1. chalcopyrite CdSnAs₂(110) in I4̄2d, tetragonal, 6.5 Å slab: HSE06+D3(BJ) calculated electronic band gap 0.88 eV [experiment: bulk CdSnAs2 (chalcopyrite, I-42d): band gap 0.26 eV (298 K)]
2. BiSb₃SeTe₅ in Cm, monoclinic, free-standing 2D crystal, 2-layer: PBE+D3(BJ) calculated electronic band gap 0.35 eV
3. Mn₂Co₂Al₃In in Fmmm, orthorhombic: LDA (remark: doubtful) calculated electronic band gap 0.00 eV
4. CsCl-type KI(110), 15.4 Å slab: PBEsol+D3 calculated electronic band gap 2.89 eV [experiment: bulk KI (Fm-3m): band gap 6.3 eV (direct)]
5. GeNiSi(110) in F4̄3m, cubic, 7.9 Å slab: PBEsol calculated electronic band gap 0.00 eV
6. BaSrCa₂F₈ in P2/m, monoclinic: SCAN calculated electronic band gap 7.13 eV
7. In₂Ga₂P₃As(112̄0) in R3m, rhombohedral, 4.1 Å slab: HSE06 calculated electronic band gap 2.53 eV
8. Na₃SbS₄(001) in I4̄3m, cubic, 14.2 Å slab: PBEsol calculated electronic band gap 2.00 eV
9. ZrO₂ in P4₂/nmc, tetragonal: PBE0@PBE calculated electronic band gap 6.81 eV [experiment: band gap 5.8 eV (tetragonal)]
10. Hf₂Ni₃Si₄(110) in Cmce, orthorhombic, 7.2 Å slab: r2SCAN calculated electronic band gap 0.00 eV
11. Ga2AlAs2Sb in I-4m2, (100) surface, 8.4 Å film: HSE06 calculated electronic band gap 1.49 eV
12. Janus SnSSe in P3m1, sheet, 2 layers: SCAN calculated electronic band gap 1.05 eV [experiment: SnSSe (alloy, P-3m1): band gap 1.59 eV (nanostructure, diffuse reflectance)]